Formula, Space group, Functional, r2SCAN gap without SOC [eV], measured
LaVSe4, P-1, r2SCAN, 1.17, -
Ag2HP3O9, "P-1, #2", r2SCAN, 2.60, -
C16H12CdN10O6, P-1, r2SCAN, 2.23, -
Ga2Ge2O7, "C2/m, #12", r2SCAN, 3.32, -
normal spinel lithium tetrachlorozincate, -, r2SCAN, 4.95, -
CeMgI6, P-31m, r2SCAN, 0.69, -
CsAgBe2F6, C2/c, r2SCAN, 3.83, -
K2Zn(SO4)2·6H2O, "P2_1/c, #14", r2SCAN, 5.66, -
C11H16Cl2N2O2Zn, "P-1, #2", r2SCAN, 2.74, -
Ti2NiPtSn2, Pm, r2SCAN, 0.47, -
GeTe2F12, "Pnnm, #58", r2SCAN, 5.70, -
Na2Sr7Al6F34, "C2/m, #12", r2SCAN, 8.15, -
CeSnAsN, "R-3m, #166", r2SCAN, 0.29, -
GaAlO3, "R32, #155", r2SCAN, 4.96, "GaAlO3 (alloy, R-3c): band gap = 6.45 eV (film, XPS energy-loss onset)"
full-Heusler Ru2TiSi, -, r2SCAN, 0.11, band gap = 0.24 eV (polycrystal)
CsCl5, "C2/m, #12", r2SCAN, 2.51, -